| Compound | Symmetry | Case | Method | Result | measured |
|---|---|---|---|---|---|
| cubic Al1 N1 | Fm-3m | - | DFT (PBE) | ρ_calc 4.039 g/cm^3; average nearest-neighbor distance ⟨dNN⟩ 2.035 Å; a-axis lattice constant 4.070 Å; shortest Al–X distance (X any atom) 2.035 Å | a = 4.045 Å (powder); Al1 N1 (hexagonal, P63mc): density 3.26 g/cm³ (theoretical) |
| tetragonal S10 Ta3 V1 | P4mm | 4 GPa | vdW-DF-cx | net magnetic moment μ 0.02 μ_B/atom | - |
| monoclinic Ga1 In1 Se1 Te1 | Cm | (100) in-plane biaxial strain of -1% | DFT (PBEsol) | computed bandgap 0.00 eV | - |
| tetragonal Ba1 Hf2 O6 Sn1 | P4/mmm | - | DFT (PBEsol) | lowest zone-center optical phonon frequency (negative if imaginary) -131.6 cm-1; average high-frequency dielectric constant 5.817; directionally averaged long-wavelength refractive index 2.412; signed birefringence (nε − nω) -0.046 | - |